First-principles data

compound	space group	system	theory	remark	result	experiment
InB<sub>3</sub>As<sub>4</sub>	P-4m2	-	PBEsol	without LO-TO splitting	highest Γ-point phonon frequency 656 cm^-1	-
GePtO<sub>4</sub>	P2/m	-	r2SCAN-L	-	volume per atom 10.3 Å3/atom	-
Cu<sub>2</sub>VTe<sub>2</sub>S<sub>2</sub>	Cmm2	-	HSEsol	doubtful: it includes the strain energy of another functional's geometry	formation energy referenced to the P-42m phases of Cu<sub>2</sub>VS<sub>4</sub> and Cu<sub>2</sub>VTe<sub>4</sub> -39.14 meV per atom	-
ordered MgSe<sub>0.5</sub>Te<sub>0.5</sub>	R-3m	-	r2SCAN+D3(BJ)	-	energy relative to the R3m phase 7.34 meV per atom	-
Nb2O2I3Br	P1	-	r2SCAN+D3(BJ)-ATM	doubtful	direction-averaged hole mass m<sub>h</sub> (harmonic mean) 2.560 m0	-
MgPb<sub>3</sub>S<sub>4</sub>	C2/m	-	LC-ωPBE	-	calculated band-gap energy 5.28 eV	-
LiCaAs	P6<sub>3</sub>/mmc	-	HSE06	doubtful: it includes the strain energy of another functional's geometry	formation enthalpy -1.16 eV atom⁻¹	-
Ti<sub>3</sub>Zn<sub>2</sub>In	P4/mmm	-	PBEsol+DMFT	-	maximum long-time d-shell magnetic moment in the paramagnetic phase 0.476 μB; max. d-shell μ<sub>inst</sub> 1.775 μB; quasiparticle mass renormalization 1.511	-
Y<sub>2</sub>LaCu	P4mm	-	PET-OMat-S (machine-learned potential)	-	min. optical phonon freq. at Γ (imag. as negative) 68.08 cm^-1	-
HfPtS<sub>4</sub>	P-3m1	-2% biaxial strain in the (0001) plane	HSE06+D3	without LO-TO splitting	highest Γ-point phonon frequency 357 cm^-1	-
KTlPb<sub>2</sub>Br<sub>6</sub>	R3	-	PET-MAD-S 1.6 (machine-learned potential)	-	c<sub>44</sub> 7.51 GPa; Poisson's ratio (Hill) 0.401; speed of sound (longitudinal, polycrystalline) 2.112 km s⁻¹; polycrystalline transverse sound velocity 0.858 km s⁻¹; Debye temperature Θ<sub>D</sub> from the average sound velocity 85.59 K	-
KInSTe	Cc	-	r2SCAN+SOC	-	volume per atom 34.4 Å3/atom	-
CSi<sub>7</sub>	I-42m	-	mTASK	-	calculated E<sub>g</sub>^dir 1.011 eV	-
chalcostibite CuSbS<sub>2</sub>	Pnma	-1.5% biaxial strain in the (001) plane	PET-MAD-S 1.6 (machine-learned potential)	-	Tr(κ<sub>L</sub>)/3 at 300 K 2.599 W/m-K; lattice thermal conductivity (κ<sub>xx</sub> + κ<sub>yy</sub> + κ<sub>zz</sub>)/3 at 300 K with one isotope per element 2.607 W/m-K	unstrained CuSbS2 (Pnma): thermal conductivity 1.5 W/(m K) (300 K)
ZrNbSb	I4/mmm	+1% biaxial strain in the (100) plane	r²SCAN	-	average DOS within approximately ±0.2 eV of the Fermi level 0.549 states/eV per atom; total energy per atom referenced to zero strain 1.816 meV per atom; mean in-plane stress σ<sub>∥</sub> (positive = tensile) 1.281 GPa	-
CaYIr<sub>4</sub>	F-43m	-	r²SCAN	-	volume per atom 17.8 Å3/atom	-
ordered Mg<sub>0.6</sub>Hg<sub>0.4</sub>Te	R3m	at 1 GPa	PBEsol	without LO-TO splitting	highest Γ-point phonon frequency 275 cm^-1	-
Gd2B	R-3m	-	HSE03	-	volume per atom 25.8 Å3/atom	-
high-pressure clinoenstatite (MgSiO3)	C2/c	at 8 GPa	PBEsol	-	volume per atom 9.6 Å3/atom	MgSiO3 (Pbca) at ambient pressure: volume 10.42 Å³/atom (diffraction)
AlB2Sb3	P3m1	-	PBEsol	-	average DOS within approximately ±0.2 eV of the Fermi level 0.153 states/eV per atom	-
SiTe	Cmc21	-3% biaxial strain in the (010) plane	HLE17	-	calculated band-gap energy 0.61 eV	unstrained SiTe (amorphous): optical gap 1.24 eV (mobility edge to mobility edge transition, pump-probe reflectivity)
ordered La<sub>2</sub>Al<sub>2</sub>Se<sub>0.5</sub>S<sub>0.5</sub>	C2/m	-	PBEsol	-	average DOS within approximately ±0.4 eV of the Fermi level 0.420 states/eV per atom; G<sub>H</sub> 46.79 GPa; Hill Young's modulus E<sub>H</sub> 115.0 GPa; frequency of the highest optical mode at Γ in the computed cell 410.5 cm^-1; formation energy referenced to the R-3m phases of La<sub>2</sub>Al<sub>2</sub>Se and La<sub>2</sub>Al<sub>2</sub>S 2.202 meV per atom; Poisson's ratio (Hill) 0.229	-
Pd<sub>2</sub>CuAl<sub>3</sub>	P-3m1	-	r2SCAN-L	-	formation enthalpy -0.62 eV atom⁻¹	-
TaRhCo	P6<sub>3</sub>/mmc	-1.5% biaxial strain in the (0001) plane	HSE06	-	calculated band-gap energy 0.00 eV	-